revPBE gives ordered Ge0.5Si0.5O2 in Cmmm, #65 (remark: without LO-TO splitting) a top zone-centre optical mode of 833 cm^-1.
PET-OMat-S (machine-learned potential) gives VNbC2 in P-6m2, #187 (remark: without LO-TO splitting) a top zone-centre optical mode of 672 cm^-1.
GFN1-xTB (tight binding) gives ordered GaP0.5As0.5 in P3m1, #156 (-1% (10-10) biaxial strain) (remark: without LO-TO splitting) a top zone-centre optical mode of 311 cm^-1.
SevenNet-0 (machine-learned potential) gives Co2AgAl3 in Cm, #8 (remark: without LO-TO splitting) a top zone-centre optical mode of 379 cm^-1.
PET-OMat-S (machine-learned potential) predicts that InSbPAs in Pmm2, #25 (remark: doubtful: it relaxed to a cell whose proportions differ from the given one's by over 8%; without LO-TO splitting) has a top zone-centre optical mode of 238 cm^-1.
AM05 predicts that Cu2O in Pn-3m (remark: without LO-TO splitting) has a top zone-centre optical mode of 649 cm^-1. In experiments on Cu2O (Pn-3m), the highest zone-centre phonon is 605 cm⁻¹ (cuprite, single crystal, infrared reflectance with Kramers-Kronig transformation).
DFT (PBEsol) gives CsNiCl3-type caesium cadmium bromide (shear strain of +3.6% between the [11-20] and [1-100] directions) (remark: without LO-TO splitting) a top zone-centre optical mode of 183 cm^-1.
MACE-MPA-0 (machine-learned potential) gives tin(IV) selenide (SnSe2) in I-42d, #122 (remark: doubtful: it relaxed to a cell whose proportions differ from the given one's by over 8%; without LO-TO splitting) a top zone-centre optical mode of 209 cm^-1.
MACE-MPA-0+D3(BJ) (machine-learned potential) predicts that Y3NbO7 in Cmcm, #63 (remark: without LO-TO splitting) has a top zone-centre optical mode of 872 cm^-1.
r2SCAN meta-GGA gives MgWO4 in I41/amd (remark: without LO-TO splitting) a top zone-centre optical mode of 998 cm^-1. As measured, MgWO4 (P2/c) has a highest zone-centre phonon of 917 cm⁻¹ (Raman spectroscopy).
PET-OMAD-S (machine-learned potential) predicts that ordered SnGe1.5Si0.5N4 in Cm, #8 (+1% (001) biaxial strain) (remark: without LO-TO splitting) has a top zone-centre optical mode of 845 cm^-1.
DFT (PBEsol) predicts that ordered CoSe0.5S0.5 in P-6m2, #187 (remark: without LO-TO splitting) has a top zone-centre optical mode of 265 cm^-1.
DFT-LDA predicts that α-germanium monoselenide in Pnma, #62 (remark: without LO-TO splitting) has a top zone-centre optical mode of 217 cm^-1. In experiments on GeSe (gamma, hexagonal layered, P63mc), the highest zone-centre phonon is 269 cm⁻¹ (Raman spectroscopy).
PBE+D3(BJ) gives Hf2ZrSSe5 in P3m1, #156 (-0.8% (0001) biaxial strain) (remark: without LO-TO splitting) a top zone-centre optical mode of 319 cm^-1.
MACE-MPA-0+D3(BJ) (machine-learned potential) predicts that GaAlBN3 in Cm, #8 (remark: without LO-TO splitting) has a top zone-centre optical mode of 1079 cm^-1.
MACE-MPA-0 (machine-learned potential) predicts that Sc2YN3 in Immm, #71 (remark: without LO-TO splitting) has a top zone-centre optical mode of 541 cm^-1.
MACE-MPA-0 (machine-learned potential) predicts that Sr2HgOsO6 in Fm-3m (remark: without LO-TO splitting) has a top zone-centre optical mode of 770 cm^-1.
r²SCAN+D3(BJ)-ATM gives sulvanite Cu3VS4 in P-43m (remark: without LO-TO splitting) a top zone-centre optical mode of 452 cm^-1.
DFT (PBEsol) predicts that cubic tantalum monocarbide (remark: without LO-TO splitting) has a top zone-centre optical mode of 562 cm^-1.
GFN1-xTB (tight binding) gives titania-II (-1.5% [001] uniaxial strain, lateral dimensions fixed) (remark: without LO-TO splitting) a top zone-centre optical mode of 719 cm^-1. When unstrained TiO2 (rutile, P42/mnm) is measured, the highest zone-centre phonon is 826 cm⁻¹ (Raman-active B2g mode).
MACE-MPA-0 (machine-learned potential) gives ordered Sn0.5Si1.5GeC in P3m1, #156 (remark: without LO-TO splitting) a top zone-centre optical mode of 737 cm^-1.
bond-order (force field) predicts that ordered Cd0.125Zn0.875Te in R3m, #160 (remark: without LO-TO splitting) has a top zone-centre optical mode of 238 cm^-1.
SevenNet-0 (machine-learned potential) gives IrAl5Cu in P-6m2, #187 (remark: without LO-TO splitting) a top zone-centre optical mode of 516 cm^-1.
r2SCAN meta-GGA gives aluminium oxide (Al2O3) in R3m, #160 (+0.75% (0001) biaxial strain) (remark: without LO-TO splitting) a top zone-centre optical mode of 833 cm^-1. In experiments on unstrained Al2O3 (corundum, R-3c), the highest zone-centre phonon is 751 cm⁻¹ (ceramic, Raman backscattering).